Within r²SCAN, tetragonal Cu<sub>3</sub>AsS<sub>4</sub> (remark: doubtful) is found to have a density of states within about 0.2 eV of the Fermi level of 0.065 states/eV per atom.
Within GGA-PBEsol, CsCl-type LiI is found to have a formation energy of -1.12 eV per atom. When LiI (cubic, Fm-3m) is measured, the formation enthalpy is -271 kJ/mol.
beta-cristobalite-like CO<sub>2</sub> was studied in rev-vdW-DF2, where its volume equals 7.7 Å³ per atom. When CO2 (Pa-3) is measured, the volume is 14.82 Å³/atom (150 K, diffraction).
Within r²SCAN, C2 Ta1 V1 (space group P-6m2) is found to have a formation energy of -0.51 eV per atom.
Ga1 In1 N2 (space group P-4m2) was studied in GGA-PBEsol, where its calculated smallest direct gap equals 0.292 eV. Measurements on In0.5Ga0.5N (alloy, wurtzite, P63mc) find a band gap of 1.75 eV (film, 295 K, optical absorption).
Within PET-OMAD-S (machine-learned potential), Al1 N4 Sc1 Y2 (space group Cmmm) is found to have a lowest optical phonon at the zone centre (negative if imaginary) of -211.5 cm⁻¹.
Heusler HfNi<sub>2</sub>Sn was studied in GGA-PBEsol (remark: without LO-TO splitting), where its highest zone-center phonon equals 178 cm⁻¹.
Within LDA, rock-salt PbSe (space group Fm-3m) is found to have a bulk modulus of 59 GPa. Experiment gives it a bulk modulus of 54.1 GPa.
Within LDA, LiAuSn (space group P63/mmc) is found to have a density of states within about 0.2 eV of the Fermi level of 0.275 states/eV per atom.
Within r²SCAN, Lu (space group P63/mmc) (+1% biaxial strain in the (0001) plane) is found to have a lowest optical phonon at the zone centre (negative if imaginary) of 68.55 cm⁻¹, a resistivity from phonons at 300 K (in the basal plane) of 69.40 μΩ cm, a resistivity from phonons at 300 K (along c) of 30.44 μΩ cm, an electron-phonon coupling constant λ of 0.611 and an electrons' mean free path at 300 K of 2.439 nm. Experimentally, unstrained Lu (P63/mmc) has a resistivity of 76.6 μΩ cm (in the basal plane, 295 K, handbook value), a resistivity of 34.7 μΩ cm (along c, 295 K, handbook value) and an electron–phonon coupling constant of 0.31.
Al4 Cu1 Rh1 (space group I422) was studied in GGA-PBEsol, where its lowest optical phonon at the zone centre (negative if imaginary) equals 143.2 cm⁻¹, its resistivity from phonons at 300 K (in the basal plane) equals 13.64 μΩ cm, its resistivity from phonons at 300 K (along c) equals 22.89 μΩ cm, its electron-phonon coupling constant λ equals 0.566 and its electrons' mean free path at 300 K equals 7.019 nm.
A7 Sb (uniaxial [1-100] strain of +1%, laterally clamped) was studied in r²SCAN (remark: doubtful), where its density of states within about 0.2 eV of the Fermi level equals 0.075 states/eV per atom.